Computed values

Calculations on orthorhombic Co₂Pt (space group Pnma, #62) with r2SCAN yield a volume of 12.5 Å³ per atom.

With r2SCAN, we obtain for monoclinic W₃Al₈ (space group C2/m, #12) (spin polarisation off) a volume of 15.2 Å³ per atom.

With r2SCAN, we obtain for rhombohedral TmIr₃Ge₇ (space group R3̄c, #167) a volume of 16.7 Å³ per atom.

With HSE06, we obtain for olivine-type Ca₂SiSe₄ a volume of 28.7 Å³ per atom.

Calculations on zinc-blende GaSb (space group F4̄3m, #216) with HSE06 yield a volume of 28.9 Å³ per atom.

Calculations on orthorhombic BaAg₄Se₃ (space group Cmcm, #63) with r²SCAN+rVV10 yield a volume of 23.6 Å³ per atom.

With r2SCAN, we obtain for trigonal NdHf₂N₃ (space group P3̄m1, #164) a volume of 13.1 Å³ per atom.

Calculations on tetragonal La₄TaN₅ (space group I4, #79) with r2SCAN yield a volume of 16.8 Å³ per atom.

With r2SCAN, we obtain for orthorhombic Ba₂CuS₃ (space group Immm, #71) a volume of 26.9 Å³ per atom.

Calculations on orthorhombic SrP₆N₁₂H₄ (space group Cmce, #64) with r²SCAN+rVV10 yield a volume of 10.6 Å³ per atom.

Calculations on tetragonal CaCu₂O₂ (space group I4₁/amd, #141) with r2SCAN yield a volume of 13.1 Å³ per atom.

With r2SCAN, we obtain for Y6GaSi2 (space group Immm) a volume of 25.8 Å³ per atom.

Calculations on rhombohedral RbW₂O₆ (space group R3m, #160) (spin polarisation off) with r2SCAN yield a volume of 15.2 Å³ per atom.

Calculations on rock-salt SrS (space group Fm3̄m, #225) with r²SCAN+rVV10 yield a volume of 27.2 Å³ per atom. Experimentally, it has a volume of 27.14 Å³/atom (diffraction).

Calculations on rhombohedral ordered MgSe₀.₇₅S₀.₂₅ (space group R3m, #160) with r²SCAN+rVV10 yield a volume of 25.1 Å³ per atom.

Calculations on Cu3AsSe4 (space group Pmn21) with r2SCAN yield a volume of 21.3 Å³ per atom.

With r²SCAN+U+rVV10, we obtain for monoclinic Sr₂CoSbO₆ (space group C2/m, #12) a volume of 12.3 Å³ per atom.

Calculations on tetragonal Ir₂TiAl (space group I4/mmm, #139) with r2SCAN yield a volume of 14.3 Å³ per atom.

With PBEsol, we obtain for Sc2Ti2O7 (space group C2/m) a volume of 12.9 Å³ per atom.

With r2SCAN, we obtain for triclinic RbMn₆O₁₂ (space group P1̄, #2) a volume of 11.0 Å³ per atom.

With r2SCAN, we obtain for AlAsO3 (space group Pnma) a volume of 9.8 Å³ per atom.

With r2SCAN, we obtain for hP12-WB2 (space group P63/mmc) a volume of 9.1 Å³ per atom. Experimentally, WB2 (P63/mmc) has a volume of 8.91 Å³/atom (diffraction).

With r2SCAN, we obtain for monoclinic BaPt₂SnBi (space group P2₁/m, #11) a volume of 25.3 Å³ per atom.

With r2SCAN, we obtain for monoclinic Zr₄Ga₂S (space group C2/m, #12) a volume of 19.5 Å³ per atom.